First-principles data

Calculations on Ta5WN6 (P-31m) with SevenNet-l3i5 (machine-learned potential) (remark: without LO-TO splitting) yield a top zone-centre optical mode of 658 cm-1.
With PET-OMat-S (machine-learned potential), we obtain for CdGeNBi (P3m1, #156) (remark: without LO-TO splitting) a top zone-centre optical mode of 581 cm-1.
With MACE-MPA-0 (machine-learned potential), we obtain for SnGe4Se5 (I4/mmm) (remark: without LO-TO splitting) a top zone-centre optical mode of 176 cm-1.
With PBE, we obtain for Cd4ZnS5 (Imm2) (remark: without LO-TO splitting) a top zone-centre optical mode of 293 cm-1.
With r2SCAN, we obtain for a two-dimensional crystal of MoTe2 (remark: without LO-TO splitting) a top zone-centre optical mode of 293 cm-1.
Calculations on BaO2 (I4/mmm, #139) (on the lattice of SrO2) with PBE+D3(BJ) (remark: without LO-TO splitting) yield a top zone-centre optical mode of 897 cm-1. As measured, unstrained BaO2 (I4/mmm) has a highest zone-centre phonon of 843 cm⁻¹ (powder, Raman).
Calculations on ordered Zr3Si0.5Ge0.5O8 (C2, #5) with rigid-ion Morse (force field) (remark: without LO-TO splitting) yield a top zone-centre optical mode of 932 cm-1.
Calculations on ordered InP0.5As0.5 (P-4m2, #115) (+2.25% biaxial strain in the (001) plane, other dimensions held) with PET-OMat-S (machine-learned potential) (remark: without LO-TO splitting) yield a top zone-centre optical mode of 264 cm-1.
With PBE+D3(BJ), we obtain for ordered In0.5Ga0.5S (P3m1, #156) (remark: without LO-TO splitting) a top zone-centre optical mode of 323 cm-1.
Calculations on Lu2YAlO6 (I4/m) with SevenNet-0 (machine-learned potential) (remark: without LO-TO splitting) yield a top zone-centre optical mode of 826 cm-1.
Calculations on wurtzite ZnSe (P63mc) (+1.5% biaxial strain in the (0001) plane, other dimensions held) with PBEsol (remark: without LO-TO splitting) yield a top zone-centre optical mode of 207 cm-1. As measured, unstrained ZnSe (zinc blende, F-43m) has a highest zone-centre phonon of 205 cm⁻¹ (powder, 300 K, Raman scattering).
With MACE-MPA-0 (machine-learned potential), we obtain for Pb3SnO (Pm-3m, #221) (remark: without LO-TO splitting) a top zone-centre optical mode of 85 cm-1.
Calculations on Ge3Hf3N8 (P-6, #174) with PET-OMAD-S+D3(BJ) (machine-learned potential) (remark: without LO-TO splitting) yield a top zone-centre optical mode of 880 cm-1.
Calculations on TiSiO4 (R-3m, #166) with SevenNet-0+D3(BJ) (machine-learned potential) (remark: without LO-TO splitting) yield a top zone-centre optical mode of 1115 cm-1.
Calculations on ordered Ge0.25Si0.75 (R3m, #160) (+1.5% biaxial strain in the (0001) plane) with PBE (remark: without LO-TO splitting) yield a top zone-centre optical mode of 468 cm-1. Experiment gives Ge0.25Si0.75 (diamond-type random alloy, Fd-3m) a highest zone-centre phonon of 502 cm⁻¹ (film, 300 K, Raman scattering).
Calculations on ordered Sn0.5GeSi1.5N4 (Pm, #6) (+1.2% biaxial strain in the (010) plane) with PBE (remark: without LO-TO splitting) yield a top zone-centre optical mode of 984 cm-1.
With PET-MAD-S 1.6 (machine-learned potential), we obtain for CdPbAs2 (P-4m2, #115) (at 8 GPa) (remark: without LO-TO splitting) a top zone-centre optical mode of 242 cm-1.
Calculations on InGa2Sb3 (P3m1, #156) with PET-OMat-S (machine-learned potential) (remark: without LO-TO splitting) yield a top zone-centre optical mode of 203 cm-1.
With MACE-MPA-0 (machine-learned potential), we obtain for GeSiO4 (P63) (remark: without LO-TO splitting) a top zone-centre optical mode of 1142 cm-1.
Calculations on RbCdSb (P4/nmm, #129) (+1.2% biaxial strain in the (001) plane) with r2SCAN (remark: without LO-TO splitting) yield a top zone-centre optical mode of 135 cm-1.
Calculations on SrAl2HfO6 (R32, #155) with SevenNet-0 (machine-learned potential) (remark: without LO-TO splitting) yield a top zone-centre optical mode of 788 cm-1.
Calculations on ordered Si0.5Ge0.125Sn0.375 (P2, #3) with PET-OMat-S (machine-learned potential) (remark: without LO-TO splitting) yield a top zone-centre optical mode of 406 cm-1.
Calculations on Sc2TiAlO6 (P4/mmm, #123) with PBE (remark: without LO-TO splitting) yield a top zone-centre optical mode of 788 cm-1.
With PBE, we obtain for ordered Sn0.25Si0.75 (R3m, #160) (on the lattice of GeSi3) (remark: without LO-TO splitting) a top zone-centre optical mode of 524 cm-1.
Calculations on t-HfO2 (-2.4% biaxial strain in the (100) plane) with PBEsol (remark: without LO-TO splitting) yield a top zone-centre optical mode of 702 cm-1. In the lab, unstrained HfO2 (P21/c) shows a highest zone-centre phonon of 773 cm⁻¹ (Raman scattering).
With SevenNet-l3i5+D3(BJ) (machine-learned potential), we obtain for Zn2HfSnO6 (R3, #146) (remark: without LO-TO splitting) a top zone-centre optical mode of 713 cm-1.
With PBEsol, we obtain for ordered HgS0.5Se0.5 (P3m1, #156) (remark: without LO-TO splitting) a top zone-centre optical mode of 243 cm-1.
Calculations on CsRbTeI6 (F-43m, #216) with PET-OMat-S (machine-learned potential) (remark: without LO-TO splitting) yield a top zone-centre optical mode of 153 cm-1.
Calculations on CsAgO (Cmcm, #63) with PBEsol (remark: without LO-TO splitting) yield a top zone-centre optical mode of 520 cm-1.
With vdW-DF2, we obtain for Li4Cl3Br (Cmmm) (-2% uniaxial strain along [100]) (remark: without LO-TO splitting) a top zone-centre optical mode of 410 cm-1.
Calculations on Cd2ZnS2Se (I-4m2, #119) with r2SCAN (remark: without LO-TO splitting) yield a top zone-centre optical mode of 298 cm-1.
With PBEsol, we obtain for Ge3SSe2 (Immm, #71) (remark: without LO-TO splitting) a top zone-centre optical mode of 188 cm-1.